tetragonal perovskite barium metatitanate, (001) biaxial strain, ε_∥ = +1.5%, ε_⊥ = 0 by rSCAN → calculated band gap 2.21 eV [expt.: BaTiO3 (P4mm): band gap 3.1 eV (undoped, approximate)]
ordered Sn0.5Ge0.5O2 (Cmmm), +0.5% (001) biaxial strain by GW (G₀W₀@PBE) → calculated band gap 2.57 eV
ZrO2 (Pca21), -1% biaxial strain in the (001) plane by GW (G₀W₀@PBE) → calculated band gap 5.39 eV [expt.: unstrained ZrO2 (P21/c): band gap 5.5 eV]
ordered Cd0.5Zn0.5Cl2, two-dimensional (2D) nanosheet by HSE06 → calculated band gap 5.72 eV
ordered PbS0.5Se0.5 (P4/mmm), (110) biaxial strain, ε_∥ = +2.4%, ε_⊥ = 0 by PBEsol+SOC (remark: doubtful: the gap is so narrow that the bands may be crossed or inverted) → calculated band gap 0.06 eV [expt.: unstrained PbS0.5Se0.5 (alloy, Fm-3m): band gap 0.33 eV (300 K)]
2H-CuAlO2 (P63/mmc) by PBE+D4+U → calculated band gap 2.32 eV
Ni2TlS2 (I4/mmm) by PBE → calculated band gap 0.00 eV [expt.: band gap 0 eV (ThCr2Si2-type tetragonal, metallic, no gap)]
niobium trialuminide (I4/mmm) by revTPSS → calculated band gap 0.00 eV [expt.: NbAl3 (tI8 (Al3Ti type), I4/mmm): band gap 0 eV (a metal, no gap)]
ScInO3 (Pm-3m) by HSE06 → calculated band gap 0.00 eV
Ga3AlP3As (Cm), +2% (001) biaxial strain by HSE06@PBE → calculated band gap 1.84 eV
titanium(IV) oxide (P6222) by HSE06 → calculated band gap 4.98 eV [expt.: TiO2 (phase not stated): band gap 3.0 eV (298 K)]
P2SeS2, two-dimensional (2D) nanosheet by PBEsol → calculated band gap 2.14 eV